compound; space group; case; method; remark; result; experimental value
cubic RbCdF3; Pm-3m; -; PBEsol; -; "theoretical widest band gap in the vicinity of the Fermi level 2.978 eV; theoretical ε(lowest unoccupied) − ε(highest occupied) 2.978 eV"; -
Sn4S5Se3; R3m; neutral Se-on-S antisite (site 1 of 3), 24-atom cell; r2SCAN; -; "theoretical widest band gap in the vicinity of the Fermi level 0.909 eV; theoretical ε(lowest unoccupied) − ε(highest occupied) 0.909 eV"; undoped SnS1.25Se0.75 (alloy, P-3m1): optical gap 1.71 eV (300 K, piezoreflectance)
trigonal Zn2SSe; P3m1; P_S center (site 4 of 4), 25% P doping; PBE; -; "theoretical widest band gap in the vicinity of the Fermi level 0.677 eV; theoretical ε(lowest unoccupied) − ε(highest occupied) 0.000 eV"; -
MoW2S6; -; neutral Mo vacancy in a sheet, 36-atom cell; GFN1-xTB (tight binding); -; "theoretical widest band gap in the vicinity of the Fermi level 0.715 eV; theoretical ε(lowest unoccupied) − ε(highest occupied) 0.701 eV"; -
Zn4SnSiO8; I-4; neutral O interstitial, 28-atom cell; PBEsol; -; "theoretical widest band gap in the vicinity of the Fermi level 1.237 eV; theoretical ε(lowest unoccupied) − ε(highest occupied) 1.237 eV"; -
rhombohedral Rb2Sn2O3; R-3m; -; HSE06; -; "theoretical widest band gap in the vicinity of the Fermi level 2.088 eV; theoretical ε(lowest unoccupied) − ε(highest occupied) 2.088 eV"; -
rock salt strontium oxide; Fm-3m; neutral V_Sr center, calculated in a cell of 32 atoms; PBEsol; -; "theoretical widest band gap in the vicinity of the Fermi level 3.440 eV; theoretical ε(lowest unoccupied) − ε(highest occupied) 0.000 eV"; undoped SrO (NaCl type, Fm-3m): band gap 6.0 eV (approximate)
orthorhombic tungsten trioxide; Cmcm; Mo_W center, substitution level 1/8; PBEsol; doubtful: the cells may differ in a second way, such as a distortion that only some of them made, so their differences needn't come from the stated change; "theoretical widest band gap in the vicinity of the Fermi level 1.300 eV; theoretical ε(lowest unoccupied) − ε(highest occupied) 1.300 eV"; undoped WO3 (P21/c): band gap 2.7 eV (indirect)
rhombohedral yttrium orthoaluminate; R32; neutral Y_i center, calculated in a cell of 40 atoms; PBE0; -; "theoretical widest band gap in the vicinity of the Fermi level 3.095 eV; theoretical ε(lowest unoccupied) − ε(highest occupied) 1.825 eV; net spin magnetization integrated over the cell 1 μB; highest spin moment of any atom 0.131 μB"; -
cubic Cs2NaInF6; Fm-3m; K_Na center, substitution level 1/4; HSE06@PBE; -; "theoretical widest band gap in the vicinity of the Fermi level 7.473 eV; theoretical ε(lowest unoccupied) − ε(highest occupied) 7.473 eV"; -
tetragonal zinc oxide; I4/mmm; -0.8% biaxial strain in the (001) plane; PW91; -; "theoretical widest band gap in the vicinity of the Fermi level 1.039 eV; theoretical ε(lowest unoccupied) − ε(highest occupied) 1.039 eV"; unstrained ZnO (hexagonal, P63mc): band gap 3.35 eV
orthorhombic MgZn2O3; Cmc21; neutral Zn_Mg center, calculated in a cell of 24 atoms; PBEsol+D3(BJ); -; "theoretical widest band gap in the vicinity of the Fermi level 1.198 eV; theoretical ε(lowest unoccupied) − ε(highest occupied) 1.198 eV"; MgZn2O3 (alloy, P63mc): band gap 3.99 eV (film, optical transmission)
hafnium nitride iodide; -; neutral V_Hf center in a sheet, in-plane strain ε_xx = ε_yy = -2%, 24 atoms per cell; revPBE; doubtful: the moment doesn't fit the electron count, so bands are partly filled on this k-mesh; "theoretical widest band gap in the vicinity of the Fermi level 1.252 eV; theoretical ε(lowest unoccupied) − ε(highest occupied) 0.000 eV"; -
Si2GeN4; P21/m; S substituting for N (site 2 of 4), 1 in 16; TPSS; -; "theoretical widest band gap in the vicinity of the Fermi level 1.801 eV; theoretical ε(lowest unoccupied) − ε(highest occupied) 0.130 eV"; -
Cd2SeTe; P1; neutral Te vacancy (site 1 of 3), 24-atom cell; PBEsol; -; "theoretical widest band gap in the vicinity of the Fermi level 0.807 eV; theoretical ε(lowest unoccupied) − ε(highest occupied) 0.807 eV"; -
rutile titanium dioxide; P42/mnm; neutral H_i center, calculated in a cell of 24 atoms; r2SCAN; -; "theoretical widest band gap in the vicinity of the Fermi level 2.487 eV; theoretical ε(lowest unoccupied) − ε(highest occupied) 0.000 eV"; undoped TiO2 (rutile, P42/mnm): band gap 3.1 eV
triclinic BiSbAs2O10; P-1; neutral Sb_As center, calculated in a cell of 28 atoms; PBEsol; doubtful; theoretical widest band gap in the vicinity of the Fermi level 1.138 eV; -
Ge3Sn3N8; R-3m; Al substituting for Sn, 1 in 6; HSE06; -; "theoretical widest band gap in the vicinity of the Fermi level 1.592 eV; theoretical ε(lowest unoccupied) − ε(highest occupied) 0.000 eV; net spin magnetization integrated over the cell 0.986 μB; highest spin moment of any atom 0.137 μB"; -
cubic rubidium calcium fluoride; Pm-3m; -; LDA; -; "theoretical widest band gap in the vicinity of the Fermi level 6.249 eV; theoretical ε(lowest unoccupied) − ε(highest occupied) 6.249 eV"; band gap 10.8 eV (perovskite, impurity luminescence excitation spectrum)
monoclinic Zr2O2TeS; P21; N_S center, substitution level 1/4; PBE; -; "theoretical widest band gap in the vicinity of the Fermi level 1.400 eV; theoretical ε(lowest unoccupied) − ε(highest occupied) 0.000 eV"; -
triclinic Sb4SeTe5; P1; neutral V_Te center (site 5 of 5), calculated in a cell of 30 atoms; PBEsol; -; "theoretical widest band gap in the vicinity of the Fermi level 0.278 eV; theoretical ε(lowest unoccupied) − ε(highest occupied) 0.278 eV"; -
FeSi-type ruthenium monosilicide; -; -; PBE; -; "theoretical widest band gap in the vicinity of the Fermi level 0.259 eV; theoretical ε(lowest unoccupied) − ε(highest occupied) 0.259 eV"; band gap 0.26 eV (electrical transport)
tetragonal AgBiMo2O8; I-4; Pb_Ag center, substitution level 1/4; PBEsol; -; "theoretical widest band gap in the vicinity of the Fermi level 1.959 eV; theoretical ε(lowest unoccupied) − ε(highest occupied) 0.000 eV"; -
tetragonal lanthanum oxychloride; -; S_Cl center, substitution level 1/16; r²SCAN+D3(BJ)-ATM; -; "theoretical widest band gap in the vicinity of the Fermi level 3.142 eV; theoretical ε(lowest unoccupied) − ε(highest occupied) 0.875 eV"; -